DFT results

At the DFT (r2SCAN) level, monoclinic Cd5Cs2S6 [Pm, no. 6] shows a volumetric mass density of 4.51 g cm⁻³, an energy above the lowest-energy combination of other phases of 114 meV/atom and a cohesive energy of 2.74 eV atom⁻¹. At the vdW-DF3-opt2 level, tetragonal ClLaO shows a volume of 19 Å3/atom. Measurements on ClLaO (P4/nmm) find a volume of 19.47 Å³/atom (293 K, diffraction). According to r²SCAN+rVV10, cubic La3Li3Sb4 [I-43d, no. 220] has a volumetric mass density of 6.12 g cm⁻³ and a cohesive energy of 3.92 eV atom⁻¹. At the PBE linear response, mean field level, tetragonal AsFeNTh [P4/nmm, no. 129] (transition: Néel) shows a Néel temperature in the mean-field approximation (linear response) of 445 K.